Calculated properties

InS, sheet, +1.5% uniaxial strain in its plane, at right angles to a shortest lattice vector, other dimensions held / HSE06@PBE / calculated Eg 2.66 eV
In₂PCl (No. 187), at 1 GPa / DFT-LDA / calculated Eg 0.32 eV
zinc-blende cadmium sulfide, +0.75% biaxial strain in the (110) plane / GW (G₀W₀@PBE) / calculated Eg 1.87 eV [lab value: unstrained CdS (zincblende, F-43m): band gap 2.53 eV (300 K, direct)]
sodium germanide NaGe₂ (No. 164) / DFT (PBE) / calculated Eg 0.00 eV
wurtzite magnesium telluride, +3% biaxial strain in the (10-10) plane / GW (G₀W₀@PBE) / calculated Eg 3.35 eV [lab value: unstrained MgTe (β, wurtzite, P63mc): band gap 3.49 eV (direct)]
sylvanite AuAgTe₄, -4.5% biaxial strain in the (100) plane / PBE+D3(BJ) / calculated Eg 0.00 eV [lab value: unstrained AuAgTe4 (P2/c): band gap 0 eV (metallic, no gap)]
lithium indium antimonide Li₂InSb (No. 123), +0.8% biaxial strain in the (001) plane / DFT-LDA / calculated Eg 0.00 eV
rhombohedral lanthanum aluminate, +0.8% uniaxial strain along [1-100] / LAK / calculated Eg 4.36 eV [lab value: unstrained LaAlO3 (perovskite, R-3c): band gap 5.6 eV]
Ge₂As₂STe₄ (No. 160), +1% biaxial strain in the (0001) plane / HSE06 hybrid DFT / calculated Eg 0.58 eV
Y-Cu-Er compound YCu₂Er (No. 225) / PBE+U / calculated Eg 0.00 eV
SbSe₃ (No. 123) / DFT (PBEsol) / calculated Eg 0.00 eV
molybdenum diselenide, 2D sheet, on the lattice of MoS2 / DFT (PBE) / calculated Eg 1.38 eV